First-principles data

When γ-germanium nitride is calculated with DFT (PBE), the K$_{0}$ is 212 GPa. Experimentally, it has a bulk modulus of 254 GPa (room-temperature compression curve).

When GeSi$_{3}$ (space group P$\bar{4}$m2) ((100) in-plane biaxial strain of +2.4%) is calculated with HSE06 hybrid DFT, the theoretical smallest direct gap is 1.013 eV.

We ran r2SCAN meta-GGA on Pb$_{2}$SnTiO$_{6}$ (space group P4mm) (remark: doubtful) and found that its electron effective mass is 0.83 m_0.

We ran HSE06@PBE on NaMgBO3 (space group C2/c) (+1% uniaxial strain along [100], other dimensions held) and found that its theoretical band-gap energy is 5.32 eV.